Simulation summary

Within r2SCAN meta-GGA, Ca2YW2O8(AsO4) in I41/a is found to have an a-axis CTE at 300 K of 8.3 10⁻⁶/K, an αb (300 K) of 8.3 10⁻⁶/K and a linear thermal expansion coefficient along the c axis at 300 K of 16.4 10⁻⁶/K.

Within r2SCAN meta-GGA, monoclinic strontium monoaluminate is found to have an a-axis CTE at 300 K of 2.8 10⁻⁶/K, an αb (300 K) of 10.7 10⁻⁶/K and a linear thermal expansion coefficient along the c axis at 300 K of 9.1 10⁻⁶/K.

Ag3BiCd2O6 in C2/m was studied in r2SCAN meta-GGA, where its a-axis CTE at 300 K equals 11.9 10⁻⁶/K, its αb (300 K) equals 5.6 10⁻⁶/K and its linear thermal expansion coefficient along the c axis at 300 K equals 2.9 10⁻⁶/K.

Within r2SCAN meta-GGA, LaGe in Cmcm is found to have an a-axis CTE at 300 K of -7.1 10⁻⁶/K, an αb (300 K) of 37.0 10⁻⁶/K and a linear thermal expansion coefficient along the c axis at 300 K of 12.2 10⁻⁶/K.

Within r2SCAN+U, Th2S3-type Ti2O3 in Pnma is found to have an a-axis CTE at 300 K of 9.7 10⁻⁶/K, an αb (300 K) of 13.5 10⁻⁶/K and a linear thermal expansion coefficient along the c axis at 300 K of 5.7 10⁻⁶/K. Experiment gives Ti2O3 (R-3c) a linear thermal expansion coefficient of -5.8 10⁻⁶/K (along a, 283 to 333 K) and a linear thermal expansion coefficient of 26 10⁻⁶/K (along c, 283 to 333 K).

Within r2SCAN+U, Mn3V2O8 in Cmce is found to have an a-axis CTE at 300 K of 16.0 10⁻⁶/K, an αb (300 K) of 4.7 10⁻⁶/K and a linear thermal expansion coefficient along the c axis at 300 K of 4.0 10⁻⁶/K.

Within r2SCAN meta-GGA, chalcopyrite magnesium silicon arsenide is found to have an a-axis CTE at 300 K of 8.9 10⁻⁶/K, an αb (300 K) of 8.9 10⁻⁶/K and a linear thermal expansion coefficient along the c axis at 300 K of -2.8 10⁻⁶/K.

δ-Ni2Al3 in P-3m1 was studied in r2SCAN meta-GGA, where its a-axis CTE at 300 K equals 10.6 10⁻⁶/K, its αb (300 K) equals 10.6 10⁻⁶/K and its linear thermal expansion coefficient along the c axis at 300 K equals 8.0 10⁻⁶/K.

Ti2ZnN in P63/mmc was studied in r2SCAN meta-GGA, where its a-axis CTE at 300 K equals 6.4 10⁻⁶/K, its αb (300 K) equals 6.4 10⁻⁶/K and its linear thermal expansion coefficient along the c axis at 300 K equals 11.8 10⁻⁶/K.

Ti3VC4 in Cmmm was studied in r2SCAN meta-GGA, where its a-axis CTE at 300 K equals 6.6 10⁻⁶/K, its αb (300 K) equals 7.4 10⁻⁶/K and its linear thermal expansion coefficient along the c axis at 300 K equals 6.4 10⁻⁶/K.

Cr3AlB4 in Pmmm was studied in r2SCAN meta-GGA, where its a-axis CTE at 300 K equals 6.8 10⁻⁶/K, its αb (300 K) equals 5.7 10⁻⁶/K and its linear thermal expansion coefficient along the c axis at 300 K equals 6.9 10⁻⁶/K.

Within r2SCAN meta-GGA, orthorhombic dinickel silicide is found to have an a-axis CTE at 300 K of 11.8 10⁻⁶/K, an αb (300 K) of 10.1 10⁻⁶/K and a linear thermal expansion coefficient along the c axis at 300 K of 10.9 10⁻⁶/K. When it is measured, the linear thermal expansion coefficient is 16.5 10⁻⁶/K (298 K) and the linear thermal expansion coefficient is 18.4 10⁻⁶/K (along c, 295 to 1173 K, in situ powder XRD).

Within r2SCAN meta-GGA, alpha-silver gallate is found to have an a-axis CTE at 300 K of 10.0 10⁻⁶/K, an αb (300 K) of 10.0 10⁻⁶/K and a linear thermal expansion coefficient along the c axis at 300 K of 4.1 10⁻⁶/K.

palladium ditelluride in P-3m1 was studied in r2SCAN+rVV10, where its a-axis CTE at 300 K equals 9.9 10⁻⁶/K, its αb (300 K) equals 9.9 10⁻⁶/K and its linear thermal expansion coefficient along the c axis at 300 K equals 18.6 10⁻⁶/K. Experimentally, PdTe2 (P-3m1) has a linear thermal expansion coefficient of 30 10⁻⁶/K (Cd(OH)2 (C6) type, along c, 293 to 557 K, high-temperature X-ray diffraction).

high-pressure clinoenstatite (MgSiO3) in C2/c was studied in r2SCAN meta-GGA, where its a-axis CTE at 300 K equals 12.1 10⁻⁶/K, its αb (300 K) equals 12.4 10⁻⁶/K and its linear thermal expansion coefficient along the c axis at 300 K equals 9.2 10⁻⁶/K. Experiment gives MgSiO3 (Pbca) a linear thermal expansion coefficient of 13 10⁻⁶/K (along c, 293 to 1094 K, powder X-ray diffraction). Experiment gives MgSiO3 (clinoenstatite) a linear thermal expansion coefficient of 8.2 10⁻⁶/K (mean coefficient).

Ni3PdSi4 in P21/m was studied in r2SCAN meta-GGA, where its a-axis CTE at 300 K equals 16.0 10⁻⁶/K, its αb (300 K) equals -7.1 10⁻⁶/K and its linear thermal expansion coefficient along the c axis at 300 K equals 20.0 10⁻⁶/K.

Within r2SCAN meta-GGA, CrFeP in Pnma is found to have an a-axis CTE at 300 K of 10.1 10⁻⁶/K, an αb (300 K) of 7.9 10⁻⁶/K and a linear thermal expansion coefficient along the c axis at 300 K of 9.0 10⁻⁶/K.

Within r2SCAN+rVV10, bismuth(V) fluoride in I4/m is found to have an a-axis CTE at 300 K of 65.0 10⁻⁶/K, an αb (300 K) of 65.0 10⁻⁶/K and a linear thermal expansion coefficient along the c axis at 300 K of 3.1 10⁻⁶/K.

Within r2SCAN meta-GGA, orthorhombic dibarium silicate in Pnma is found to have an a-axis CTE at 300 K of 7.9 10⁻⁶/K, an αb (300 K) of 29.0 10⁻⁶/K and a linear thermal expansion coefficient along the c axis at 300 K of 8.7 10⁻⁶/K.

Within r2SCAN meta-GGA, BaRh2B2 in I4/mmm is found to have an a-axis CTE at 300 K of 5.9 10⁻⁶/K, an αb (300 K) of 5.9 10⁻⁶/K and a linear thermal expansion coefficient along the c axis at 300 K of 14.7 10⁻⁶/K.

Within r2SCAN meta-GGA, Ti5B6 in Cmmm is found to have an a-axis CTE at 300 K of 4.9 10⁻⁶/K, an αb (300 K) of 6.5 10⁻⁶/K and a linear thermal expansion coefficient along the c axis at 300 K of 6.0 10⁻⁶/K.

Within r2SCAN meta-GGA, Al6Ge5 in R-3c is found to have an a-axis CTE at 300 K of 8.7 10⁻⁶/K, an αb (300 K) of 8.7 10⁻⁶/K and a linear thermal expansion coefficient along the c axis at 300 K of 8.4 10⁻⁶/K.

Sr3Fe3NbSi2O14 in P321 was studied in r2SCAN+U, where its a-axis CTE at 300 K equals 5.7 10⁻⁶/K, its αb (300 K) equals 5.7 10⁻⁶/K and its linear thermal expansion coefficient along the c axis at 300 K equals 6.9 10⁻⁶/K.

Ca2HfO4 in Pbam was studied in r2SCAN meta-GGA, where its a-axis CTE at 300 K equals 10.7 10⁻⁶/K, its αb (300 K) equals 9.9 10⁻⁶/K and its linear thermal expansion coefficient along the c axis at 300 K equals 8.7 10⁻⁶/K.

TiCuSi in Pnma was studied in r2SCAN meta-GGA, where its a-axis CTE at 300 K equals 9.8 10⁻⁶/K, its αb (300 K) equals 9.3 10⁻⁶/K and its linear thermal expansion coefficient along the c axis at 300 K equals 10.4 10⁻⁶/K.

Within r2SCAN meta-GGA, anti-CdI2-type dititanium monoxide is found to have an a-axis CTE at 300 K of 7.5 10⁻⁶/K, an αb (300 K) of 7.5 10⁻⁶/K and a linear thermal expansion coefficient along the c axis at 300 K of 8.2 10⁻⁶/K.

chalcopyrite copper indium ditelluride was studied in r2SCAN+rVV10, where its a-axis CTE at 300 K equals 8.8 10⁻⁶/K, its αb (300 K) equals 8.8 10⁻⁶/K and its linear thermal expansion coefficient along the c axis at 300 K equals 8.7 10⁻⁶/K. In experiments on it, the linear thermal expansion coefficient is 8.6 10⁻⁶/K (300 K, quoted from Petrov and Shtrum) and the linear thermal expansion coefficient is 7.1 10⁻⁶/K.

roquesite (copper indium disulfide) was studied in r2SCAN meta-GGA, where its a-axis CTE at 300 K equals 8.5 10⁻⁶/K, its αb (300 K) equals 8.5 10⁻⁶/K and its linear thermal expansion coefficient along the c axis at 300 K equals 10.2 10⁻⁶/K.

Within r2SCAN meta-GGA, hexagonal yttrium indate in P63cm is found to have an a-axis CTE at 300 K of 7.2 10⁻⁶/K, an αb (300 K) of 7.2 10⁻⁶/K and a linear thermal expansion coefficient along the c axis at 300 K of 5.8 10⁻⁶/K.

Co2Al5 in P63/mmc was studied in r2SCAN meta-GGA, where its a-axis CTE at 300 K equals 8.5 10⁻⁶/K, its αb (300 K) equals 8.5 10⁻⁶/K and its linear thermal expansion coefficient along the c axis at 300 K equals 11.5 10⁻⁶/K.

Within r2SCAN meta-GGA, vanadium tetraphosphide in C2/c is found to have an a-axis CTE at 300 K of 5.3 10⁻⁶/K, an αb (300 K) of 6.5 10⁻⁶/K and a linear thermal expansion coefficient along the c axis at 300 K of 13.2 10⁻⁶/K.

Within r2SCAN meta-GGA, AgInS2 in R-3m is found to have an a-axis CTE at 300 K of 14.0 10⁻⁶/K, an αb (300 K) of 14.0 10⁻⁶/K and a linear thermal expansion coefficient along the c axis at 300 K of 35.0 10⁻⁶/K.